According to DSH, ordered Sc0.2In0.6Ga0.2N in R3m has a computed band gap of 1.5 eV. At the r²SCAN+SOC level, In2Al3AsBi4 in R3m shows a volume per atom of 33 A^3/atom. At the PET-OMAD-S (machine-learned potential) level, SiTeY2 in P4/mmm shows a frequency of the lowest Γ-point optical mode (negative values denote imaginary frequencies) of 67.55 cm^-1. At the HSE06+D3(BJ) level, CuO3Se in P-1 (remark: not the ground state) shows a computed band gap of 2.8 eV. As measured, CuO3Se (phase not stated) has a band gap of 3.9 eV. At the DFT-LDA level, Al4CoIrTi4 in P-1 (remark: doubtful: it includes the strain energy of another functional's geometry) shows a Ti2CoAl2–Ti2IrAl2 mixing energy (C2/m endmembers as reference) of 8.113 meV per atom. According to r2SCAN meta-GGA, ordered MgS0.25Se0.5Te0.25 in P-4m2 (ε_[110] = -0.8%, uniaxial) (remark: without LO-TO splitting) has a highest Γ-point phonon frequency of 345 cm^-1. According to r2SCAN meta-GGA, CuAu-ordered In0.5Ga0.5P (ε_[001] = +1%, uniaxial) has a unit-cell parameter a of 3.988 Å, a cell length c of 5.770 Å, a calculated density of 4.460 g cm⁻³, an average nearest-neighbour interatomic distance of 2.427 Å, a shortest Ga–X distance (X in the first shell) of 2.392 Å and a longest Ga bond length in the first coordination shell of 2.392 Å. At the r²SCAN+D4 level, F2SSr2 in I4/mmm shows a formation energy from the elements of -3.5 eV/atom. At the N12 level, IrNi in P4/mmm (on the lattice of IrRh) shows a ρ × λ (directional average) of 5.315 10⁻¹⁶ Ω m², a product of resistivity and electron mean free path in the ab plane of 5.051 10⁻¹⁶ Ω m² and a (ρλ)_c of 5.935 10⁻¹⁶ Ω m². According to PBEsol+D3(BJ), Si2Sr in P6_3/mmc (remark: doubtful: it includes the strain energy of another functional's geometry) has a formation energy from the elements of -0.4 eV/atom. Experiment gives Si2Sr (I41/amd) a formation enthalpy of -120.9 kJ/mol (298 K, Knudsen effusion mass spectrometry and weight loss). At the r2SCAN meta-GGA level, Hf2Se3Te3Zr in P31m (remark: doubtful: it includes the strain energy of another functional's geometry) shows a formation energy from the elements of -1.3 eV/atom. According to HSE06 hybrid DFT, ordered In0.5Al0.5BP2 in Pm (remark: doubtful: it includes the strain energy of another functional's geometry) has a formation energy from the elements of -0.1 eV/atom. At the rMS-RPBEl level, Al3Ti4 in P6/mmm shows a formation energy from the elements of -0.3 eV/atom. At the DFT-LDA level, As5BGa2In2 in I-4m2 (ε_[110] = +4.5%, uniaxial) shows an E_strain of 10.27 meV per atom and an axial stress under uniaxial loading (tensile positive) of 3.445 GPa. According to r²SCAN+SOC, BeZnCd2SeTe3 in Amm2 has a volume per atom of 29 A^3/atom. According to HISS, MoP2 in C2/m ((001) in-plane biaxial strain of -3%) has a computed band gap of 0.0 eV. In the lab, unstrained MoP2 (orthorhombic Cmc21) shows a band gap of 0 eV (metallic, no gap). At the MS-PBEl level, NiYZr2 in P4mm shows a formation energy from the elements of -0.2 eV/atom. At the HISS level, ordered YHf0.75Zr0.25Sb in C2/m shows a density of states N(E) averaged over approximately EF ± 0.4 eV of 0.717 states/eV per atom. At the r2SCAN meta-GGA level, ordered InP0.75As0.25 in P3m1 shows a frequency of the lowest Γ-point optical mode (negative values denote imaginary frequencies) of 40.47 cm^-1. At the EAM (force field) level, Co4Cu2Ni3Pt3 in I4/mmm shows a G_VRH of 57.37 GPa, a Young's modulus E in the Hill approximation of 156.2 GPa, a highest zone-center phonon frequency of the computed cell of 279.8 cm^-1, a Co2Pt3Cu–Co2Ni3Cu mixing energy (P4/mmm endmembers as reference) of -38.99 meV per atom, a VRH Poisson's ratio of 0.362 and a polycrystalline longitudinal sound velocity of 4.473 km s⁻¹. At the r²SCAN+D4 level, alpha-B in R-3m (+2.4% biaxial strain in the (0001) plane, other dimensions held) (remark: without LO-TO splitting) shows a highest Γ-point phonon frequency of 1164 cm^-1. According to DFT-LDA, Ti4MoIr3 in I4/mmm has a computed band gap of 0.0 eV. At the HSE06 hybrid DFT level, ordered Hg0.2Zn0.8S0.6Te0.4 in Imm2 (remark: without LO-TO splitting) shows a highest Γ-point phonon frequency of 293 cm^-1. According to r2SCAN meta-GGA, BaAgZn2 in R-3m has a calculated density of 6.083 g cm⁻³, an average nearest-neighbour interatomic distance of 2.821 Å, a unit-cell parameter a of 4.529 Å, a cell length c of 17.33 Å and a mean distance d_avg of the 6 nearest atoms from the Ag site of 2.652 Å.